Computed values

At the r²SCAN+rVV10 level, Ni5CoSe12 [C2/m] shows an unscreened plasma frequency of 2.33 eV, an rms band velocity at the Fermi level of 3.69 ×10⁵ m/s, a bulk resistivity × electron mean free path of 39.1 ×10⁻¹⁶ Ω m², a lowest free-carrier plasma energy of 2.07 eV, a largest principal plasma frequency of 2.47 eV and an electrical resistivity times electron mean free path (ρ·λ) for transport along the best axis of 36.2 ×10⁻¹⁶ Ω m².
At the r²SCAN level, Ag5Te4 [I4/m] shows an unscreened plasma frequency of 3.52 eV, an rms band velocity at the Fermi level of 5.08 ×10⁵ m/s, a bulk resistivity × electron mean free path of 21.2 ×10⁻¹⁶ Ω m², a lowest free-carrier plasma energy of 3.38 eV, a largest principal plasma frequency of 3.79 eV and an electrical resistivity times electron mean free path (ρ·λ) for transport along the best axis of 18.5 ×10⁻¹⁶ Ω m².
According to r²SCAN, UPd2Al3 [P6/mmm] has an unscreened plasma frequency of 3.82 eV, an rms band velocity at the Fermi level of 5.88 ×10⁵ m/s, a bulk resistivity × electron mean free path of 20.7 ×10⁻¹⁶ Ω m², a lowest free-carrier plasma energy of 3.42 eV, a largest principal plasma frequency of 4.52 eV and an electrical resistivity times electron mean free path (ρ·λ) for transport along the best axis of 17.0 ×10⁻¹⁶ Ω m². Experiment gives it a plasma energy of 5.46 eV (Optical reflectivity).
At the r²SCAN level, RhIr6Pt [P4/mmm] shows an unscreened plasma frequency of 8.40 eV, an rms band velocity at the Fermi level of 6.14 ×10⁵ m/s, a bulk resistivity × electron mean free path of 4.62 ×10⁻¹⁶ Ω m², a lowest free-carrier plasma energy of 8.05 eV, a largest principal plasma frequency of 8.58 eV and an electrical resistivity times electron mean free path (ρ·λ) for transport along the best axis of 4.44 ×10⁻¹⁶ Ω m².
At the r²SCAN level, TbCoSi3 [I4mm] shows an unscreened plasma frequency of 4.03 eV, an rms band velocity at the Fermi level of 5.76 ×10⁵ m/s, a bulk resistivity × electron mean free path of 18.7 ×10⁻¹⁶ Ω m², a lowest free-carrier plasma energy of 3.52 eV, a largest principal plasma frequency of 4.26 eV and an electrical resistivity times electron mean free path (ρ·λ) for transport along the best axis of 18.2 ×10⁻¹⁶ Ω m².
At the r²SCAN level, La4Si7 [C2/m] shows an unscreened plasma frequency of 3.11 eV, an rms band velocity at the Fermi level of 4.34 ×10⁵ m/s, a bulk resistivity × electron mean free path of 23.9 ×10⁻¹⁶ Ω m², a lowest free-carrier plasma energy of 2.07 eV, a largest principal plasma frequency of 3.77 eV and an electrical resistivity times electron mean free path (ρ·λ) for transport along the best axis of 16.5 ×10⁻¹⁶ Ω m².
According to r²SCAN, PrNi2Sb2 [I4/mmm] has an unscreened plasma frequency of 4.33 eV, an rms band velocity at the Fermi level of 6.43 ×10⁵ m/s, a bulk resistivity × electron mean free path of 17.4 ×10⁻¹⁶ Ω m², a lowest free-carrier plasma energy of 4.21 eV, a largest principal plasma frequency of 4.56 eV and an electrical resistivity times electron mean free path (ρ·λ) for transport along the best axis of 15.7 ×10⁻¹⁶ Ω m².
According to r²SCAN, TiNbNi [Fmmm] has an unscreened plasma frequency of 2.99 eV, an rms band velocity at the Fermi level of 2.45 ×10⁵ m/s, a bulk resistivity × electron mean free path of 14.6 ×10⁻¹⁶ Ω m², a lowest free-carrier plasma energy of 2.65 eV, a largest principal plasma frequency of 3.28 eV and an electrical resistivity times electron mean free path (ρ·λ) for transport along the best axis of 12.4 ×10⁻¹⁶ Ω m².
According to r²SCAN, HfRu2Al10 [Cmcm] has an unscreened plasma frequency of 1.93 eV, an rms band velocity at the Fermi level of 3.41 ×10⁵ m/s, a bulk resistivity × electron mean free path of 48.2 ×10⁻¹⁶ Ω m², a lowest free-carrier plasma energy of 1.83 eV, a largest principal plasma frequency of 2.12 eV and an electrical resistivity times electron mean free path (ρ·λ) for transport along the best axis of 43.3 ×10⁻¹⁶ Ω m².
At the r²SCAN level, BaAgGaSn2 [I-4m2] shows an unscreened plasma frequency of 3.22 eV, an rms band velocity at the Fermi level of 6.49 ×10⁵ m/s, a bulk resistivity × electron mean free path of 32.7 ×10⁻¹⁶ Ω m², a lowest free-carrier plasma energy of 2.74 eV, a largest principal plasma frequency of 3.44 eV and an electrical resistivity times electron mean free path (ρ·λ) for transport along the best axis of 29.2 ×10⁻¹⁶ Ω m².
According to r²SCAN, RhCu3 [Cmmm] has an unscreened plasma frequency of 5.67 eV, an rms band velocity at the Fermi level of 4.76 ×10⁵ m/s, a bulk resistivity × electron mean free path of 7.95 ×10⁻¹⁶ Ω m², a lowest free-carrier plasma energy of 5.02 eV, a largest principal plasma frequency of 6.43 eV and an electrical resistivity times electron mean free path (ρ·λ) for transport along the best axis of 5.73 ×10⁻¹⁶ Ω m².
According to r²SCAN, Li2In5 [P4/mbm] has an unscreened plasma frequency of 6.72 eV, an rms band velocity at the Fermi level of 10.2 ×10⁵ m/s, a bulk resistivity × electron mean free path of 11.9 ×10⁻¹⁶ Ω m², a lowest free-carrier plasma energy of 6.49 eV, a largest principal plasma frequency of 7.17 eV and an electrical resistivity times electron mean free path (ρ·λ) for transport along the best axis of 10.4 ×10⁻¹⁶ Ω m².
At the r²SCAN level, NbVCoPt [Pmmm] shows an unscreened plasma frequency of 4.38 eV, an rms band velocity at the Fermi level of 4.09 ×10⁵ m/s, a bulk resistivity × electron mean free path of 11.6 ×10⁻¹⁶ Ω m², a lowest free-carrier plasma energy of 4.17 eV, a largest principal plasma frequency of 4.49 eV and an electrical resistivity times electron mean free path (ρ·λ) for transport along the best axis of 10.2 ×10⁻¹⁶ Ω m².
According to r²SCAN, Hf2PdP2 [P63/mmc] has an unscreened plasma frequency of 2.74 eV, an rms band velocity at the Fermi level of 5.01 ×10⁵ m/s, a bulk resistivity × electron mean free path of 39.3 ×10⁻¹⁶ Ω m², a lowest free-carrier plasma energy of 2.61 eV, a largest principal plasma frequency of 2.80 eV and an electrical resistivity times electron mean free path (ρ·λ) for transport along the best axis of 37.3 ×10⁻¹⁶ Ω m².
According to r²SCAN, ScTiCo2Sb2 [Pmn2_1] has an unscreened plasma frequency of 2.11 eV, an rms band velocity at the Fermi level of 1.73 ×10⁵ m/s, a bulk resistivity × electron mean free path of 21.1 ×10⁻¹⁶ Ω m², a lowest free-carrier plasma energy of 1.93 eV, a largest principal plasma frequency of 2.38 eV and an electrical resistivity times electron mean free path (ρ·λ) for transport along the best axis of 16.5 ×10⁻¹⁶ Ω m².
According to r²SCAN+rVV10, SrLaSeS [R3m] has an unscreened plasma frequency of 3.69 eV, an rms band velocity at the Fermi level of 5.77 ×10⁵ m/s, a bulk resistivity × electron mean free path of 21.8 ×10⁻¹⁶ Ω m², a lowest free-carrier plasma energy of 3.37 eV, a largest principal plasma frequency of 3.84 eV and an electrical resistivity times electron mean free path (ρ·λ) for transport along the best axis of 20.5 ×10⁻¹⁶ Ω m².
According to r²SCAN, La2Pd4Al5 [Fmmm] has an unscreened plasma frequency of 3.61 eV, an rms band velocity at the Fermi level of 5.16 ×10⁵ m/s, a bulk resistivity × electron mean free path of 20.7 ×10⁻¹⁶ Ω m², a lowest free-carrier plasma energy of 2.74 eV, a largest principal plasma frequency of 4.06 eV and an electrical resistivity times electron mean free path (ρ·λ) for transport along the best axis of 17.1 ×10⁻¹⁶ Ω m².
According to r²SCAN, La2MgCoAl [P4/mmm] has an unscreened plasma frequency of 3.42 eV, an rms band velocity at the Fermi level of 3.85 ×10⁵ m/s, a bulk resistivity × electron mean free path of 18.2 ×10⁻¹⁶ Ω m², a lowest free-carrier plasma energy of 3.38 eV, a largest principal plasma frequency of 3.49 eV and an electrical resistivity times electron mean free path (ρ·λ) for transport along the best axis of 16.2 ×10⁻¹⁶ Ω m².
According to r²SCAN, Nb2WZn [P4/mmm] has an unscreened plasma frequency of 3.69 eV, an rms band velocity at the Fermi level of 5.20 ×10⁵ m/s, a bulk resistivity × electron mean free path of 19.8 ×10⁻¹⁶ Ω m², a lowest free-carrier plasma energy of 3.38 eV, a largest principal plasma frequency of 3.83 eV and an electrical resistivity times electron mean free path (ρ·λ) for transport along the best axis of 18.4 ×10⁻¹⁶ Ω m².
According to r²SCAN, FeRhPd6 [P4/mmm] has an unscreened plasma frequency of 5.02 eV, an rms band velocity at the Fermi level of 3.70 ×10⁵ m/s, a bulk resistivity × electron mean free path of 9.76 ×10⁻¹⁶ Ω m², a lowest free-carrier plasma energy of 4.83 eV, a largest principal plasma frequency of 5.11 eV and an electrical resistivity times electron mean free path (ρ·λ) for transport along the best axis of 9.42 ×10⁻¹⁶ Ω m².
According to r²SCAN, CaAu6Bi2 [P3m1] has an unscreened plasma frequency of 2.27 eV, an rms band velocity at the Fermi level of 3.72 ×10⁵ m/s, a bulk resistivity × electron mean free path of 38.4 ×10⁻¹⁶ Ω m², a lowest free-carrier plasma energy of 1.75 eV, a largest principal plasma frequency of 2.48 eV and an electrical resistivity times electron mean free path (ρ·λ) for transport along the best axis of 32.8 ×10⁻¹⁶ Ω m².
At the r²SCAN level, Ti4VS8 [R-3m] shows an unscreened plasma frequency of 2.06 eV, an rms band velocity at the Fermi level of 2.92 ×10⁵ m/s, a bulk resistivity × electron mean free path of 37.3 ×10⁻¹⁶ Ω m², a lowest free-carrier plasma energy of 1.01 eV, a largest principal plasma frequency of 2.42 eV and an electrical resistivity times electron mean free path (ρ·λ) for transport along the best axis of 27.2 ×10⁻¹⁶ Ω m².
According to r²SCAN, HfTiNb4 [P-1] has an unscreened plasma frequency of 5.27 eV, an rms band velocity at the Fermi level of 3.88 ×10⁵ m/s, a bulk resistivity × electron mean free path of 7.32 ×10⁻¹⁶ Ω m², a lowest free-carrier plasma energy of 4.41 eV, a largest principal plasma frequency of 5.78 eV and an electrical resistivity times electron mean free path (ρ·λ) for transport along the best axis of 6.15 ×10⁻¹⁶ Ω m².
At the r²SCAN level, LaCoNi2Ga4 [R-3m] shows an unscreened plasma frequency of 3.39 eV, an rms band velocity at the Fermi level of 3.86 ×10⁵ m/s, a bulk resistivity × electron mean free path of 17.7 ×10⁻¹⁶ Ω m², a lowest free-carrier plasma energy of 2.35 eV, a largest principal plasma frequency of 3.81 eV and an electrical resistivity times electron mean free path (ρ·λ) for transport along the best axis of 14.5 ×10⁻¹⁶ Ω m².